Calculated properties

We ran GGA-PBEsol on neutral Sc_Mn in tetragonal ScMnFe2C (P4/mmm, #123) (40-atom cell, μi = μi(pure element)) and found that its defect formation enthalpy ΔHf is 0.9 eV. When the (110) surface of RbNa2Bi (Fm-3m) (8.5 Å film) is calculated with r²SCAN, the CBM depth below vacuum is 3.0 eV. We ran PET-OMat-S (machine-learned potential) on tetragonal FeIrPt6 (I4/mmm, #139) and found that its bulk elastic modulus is 169 GPa. When a neutral Mg vacancy (next to 10 Ga and 2 Mg) in Mg3Ga13 (Amm2) (32-atom cell, Mg-rich) is calculated with MS-B86bl (remark: doubtful: it includes the strain energy of another functional's geometry), the defect formation enthalpy ΔHf is 0.5 eV. We ran HSE on tetragonal chromium monoboride and found that its electronic density of states near the Fermi level (within about 0.2 eV) is 0.346 states/eV per atom. We ran r²SCAN on hexagonal Zr4InGeN2 (P-6m2, #187) and found that its lattice parameter a is 3.298 angstrom and its lattice constant c is 14.15 angstrom. We ran rVV10 on a two-dimensional structure of rhombohedral germanium phosphide (R-3m, #166) (4 ML) and found that its work function is 5.0 eV. We ran PBEsol+SOC on Zn substituting for Mg in Mg2SiO4 (Fd-3m) (1 in 16) and found that its calculated max. energy gap near EF is 4.488 eV and its calculated HOMO-LUMO energy gap ΔEHL is 4.488 eV. As measured, undoped Mg2SiO4 (Pnma) has an optical gap of 8.4 eV (optical absorption and reflectivity). We ran PET-MAD-S 1.6 (machine-learned potential) on a monoclinic Cs2PbSn2Te4(010) slab (C2/m, #12) (d_slab = 6.6 Å) and found that its surface energy is 0.3 J/m2. We ran r²SCAN+D3(BJ) on HfSnPtSe6 (Cm) and found that its E_f is -0.8 eV per atom. We ran GGA-PBEsol on orthorhombic W2TiMoSi4 (Pmm2, #25) and found that its electronic density of states near the Fermi level (within about 0.4 eV) is 0.530 states/eV per atom. When a hexagonal Ba4PdCuZn2(11-20) slab (P-6m2, #187) (d_slab = 4.5 Å) is calculated with GGA-PBEsol, the calculated band gap is 0.0 eV. When an orthorhombic dicobalt nitride(100) slab (Pnnm, #58) (d_slab = 10.6 Å) is calculated with GGA-PBEsol (remark: doubtful: the average over energy may be far from the value at the Fermi level itself, and can even change the other way), the electronic density of states near the Fermi level (within about 0.2 eV) is 1.011 states/eV per atom. We ran r²SCAN+rVV10 on neutral Se_i in orthorhombic W2Se3Te (Pmm2, #25) (24-atom simulation cell) and found that its maximum atomic displacement in the host lattice is 1.980 angstrom. We ran r²SCAN+rVV10 on Al_B in monoclinic Tl3BS3 (P2_1/m, #11) (1 out of 4) and found that its lattice parameter a is 5.442 angstrom, its lattice constant b is 9.893 angstrom, its lattice constant c is 6.655 angstrom, its doped-site bond distance d_avg, averaged over the 3 nearest neighbours is 2.153 angstrom and its ΔV_atom/V_atom is 2.549 %. We ran rev-vdW-DF2 on a slab cut parallel to the (110) plane of Fe5CoNi4 (~8 Å thick ({310} of the parent tetragonal lattice)) and found that its net magnetic moment μ is 1.8 μ_B/atom. We ran r²SCAN+SOC on Mo2N3 (Cm) and found that its calculated band gap is 0.0 eV. When a neutral Mn vacancy in VMnGaC (P-3m1) (32-atom cell, from the pure elements) is calculated with GGA-PBEsol, the defect formation enthalpy ΔHf is 2.1 eV. When a two-dimensional structure of monoclinic W2ReS6 (Cm, #8) (number of layers: 1) is calculated with r²SCAN+D3(BJ), the work function is 4.0 eV. We ran HISS on a tetragonal BaPd2SnSb(100) slab (P4/nmm, #129) (d_slab = 9.3 Å) and found that its electronic density of states near the Fermi level (within about 0.2 eV) is 0.522 states/eV per atom. We ran PET-OMAD-S (machine-learned potential) on rhombohedral InAl3P3Sb (R3m, #160) and found that its bulk elastic modulus is 68 GPa. We ran MS-B86bl on orthorhombic BaSn2O3 (Imma, #74) and found that its directionally averaged hole effective mass (harmonic mean) is 0.368 mₑ. We ran HSEsol on rhombohedral Zr2FeAl3 (R-3m, #166) and found that its electronic density of states near the Fermi level (within about 0.4 eV) is 0.586 states/eV per atom, its spin polarization near EF is 6.16 % and its highest spin magnetic moment among all atomic sites is 3.062 Bohr magnetons. When the (11-20) surface of Ga5N2P2Sb (R3m) (3.6 Å film) is calculated with BEEF-vdW (remark: doubtful: it includes the strain energy of another functional's geometry), the surface energy is 0.2 J/m2.